Computed values

Q: What does DFT (r2SCAN) give for GdO(OH) (Pmn2_1, orthorhombic)?
A: The magnetic moment per atom is 0.00 μB/atom.

Task: estimate the DFT (r2SCAN) result for Mg3V2O5 (magnesium vanadium oxide) (P2_1/m, monoclinic).
Answer: computed band-gap energy 1.98 eV

Task: estimate the DFT-PBE result for ordered Rb0.5Li0.5PrH3 (P4/nmm, tetragonal).
Answer: formation enthalpy -0.42 eV/atom

Task: estimate the DFT (r2SCAN) result for UTaN3 (Pnma).
Answer: magnetic moment per atom 0.00 μB/atom

Task: estimate the r2SCAN+U result for norbergite-type Fe3BO6.
Answer: maximum altermagnetic spin splitting 0.13 eV, average altermagnetic spin splitting 0.022 eV and stabilization energy of the best altermagnetic state over the best non-altermagnetic state 7.6 meV per magnetic atom

Q: What does DFT (r2SCAN) give for MnCoSb (manganese cobalt antimonide) (P4_2/mmc, tetragonal)?
A: The formation enthalpy is -0.09 eV/atom.

Task: estimate the DFT (r2SCAN) result for YTiO3 (R3c).
Answer: site magnetic moment (max.) 0.65 Bohr magnetons, magnetization 0.20 T, Fermi-level spin polarization magnitude 100 % and energy by which FM order is favored over the best competing order 6 meV per magnetic atom
As measured, YTiO3 (Pnma) has an ordered moment of 0.753 μB (for Ti, 2 K, neutron powder diffraction). As measured, YTiO3 (phase not stated) has a saturation moment per atom of 0.168 μB (single crystal, 4.2 K).

Q: What does hybrid DFT (HSE06) give for Li3Y3ZrO8 (lithium yttrium zirconium oxide) (C222, orthorhombic)?
A: The formation enthalpy is -3.15 eV/atom.

Q: What does DFT (r2SCAN) give for ZrPtC (F-43m)?
A: The formation enthalpy is 0.39 eV/atom.

Task: estimate the DFT (LDA) result for KCdSn intermetallic (P6_3/mmc, hexagonal).
Answer: formation enthalpy -0.15 eV/atom

Task: estimate the r2SCAN+U result for TiCl2 (titanium chloride) (P-3m1, trigonal).
Answer: calculated density 2.69 g/cc and decomposition energy ΔE_d (compound minus competing phases) -88 meV atom⁻¹
When it is measured, the density is 3.15 g/cm³ (CdI2 type, high-temperature modification, powder, X-ray density).

Task: estimate the r2SCANh result for o-YMnO3.
Answer: electronic band gap (r2SCANh hybrid meta-GGA) 1.27 eV and offset of the lowest direct bandgap above the fundamental bandgap with the r2SCANh hybrid functional 0.00 eV
Experiment gives YMnO3 (hexagonal, P63cm) an optical gap of 1.28 eV (single crystal, 298 K, absorption edge).

Task: estimate the r2SCAN+rVV10 result for cubic CaGeO3 perovskite (Pm-3m, cubic).
Answer: magnetic moment per atom 0.00 μB/atom

Task: estimate the DFT (r2SCAN) result for Zr6PbBi (C2).
Answer: formation enthalpy -0.27 eV/atom

Task: estimate the r2SCAN+rVV10 result for ZnGa2GeN4 (I-4, tetragonal).
Answer: computed band-gap energy 1.97 eV
Experimentally, ZnGa2GeN4 (alloy, P63mc) has a band gap of 3.02 eV.

Task: estimate the r2SCAN+U result for Pb2Fe2O5 (Fdd2).
Answer: formation enthalpy -1.44 eV/atom